Computed values

| compound | space group | case | theory | remark | result | experimental value |
|---|---|---|---|---|---|---|
| AlGa₂P₃ | P3m1 | - | r2SCAN | - | formation energy from the elements -0.59 eV per atom | - |
| SrMnO3 | I4/mcm | - | PBEsol | - | calculated electronic band gap 0.42 eV | SrMnO3 (4H hexagonal perovskite, P63/mmc): band gap = 2.5 eV (film, UV-Vis transmission) |
| Cs₂I₆Sn double perovskite | - | -1.5% biaxial strain in the (001) plane | LDA | - | calculated electronic band gap 0.00 eV | - |
| orthorhombic GeS | Pnma | +2% uniaxial strain along [001] | HSE06@PBE | - | calculated electronic band gap 1.74 eV | unstrained GeS (Pnma): band gap = 1.77 eV (298 K) |
| GaAlS3 | R32 | - | MACE-MPA-0+D3(BJ) (machine-learned potential) | - | lowest q = 0 optical phonon frequency ν_opt (minus sign if imaginary) 85.44 cm-1 | - |
| GeNi₂Pd₂Si₃ | Pm | -0.75% biaxial strain in the (010) plane | r2SCAN | - | density of states within about 0.2 eV of the Fermi energy 0.243 states/eV per atom; elastic strain energy 1.036 meV per atom; average in-plane stress (σxx + σyy)/2 (tensile > 0) -1.596 GPa | - |
| GeHfO₃ | Pm-3m | - | PBE | - | calculated min. direct gap 1.893 eV | - |
| L12 ScPd3 | Pm-3m | - | PBE | - | atomic volume 16.1 Å³/atom | volume = 15.79 Å³/atom (diffraction) |
| GaInS₂ | I222 | - | SevenNet-0 (machine-learned potential) | without LO-TO splitting | highest optical phonon frequency at Γ 333 cm-1 | - |
| NbSi₄W | C2/m | - | LDA | - | average distance from the Nb site to its 10 nearest neighbors 2.644 Å | - |
| In₂N₅Sc₃ | I4/mmm | - | PW91 | - | calculated min. direct gap 0.380 eV | - |
| O₈Si₃Sn | P3 | at 1.5 GPa | PBEsol | - | atomic volume 16.8 Å³/atom | - |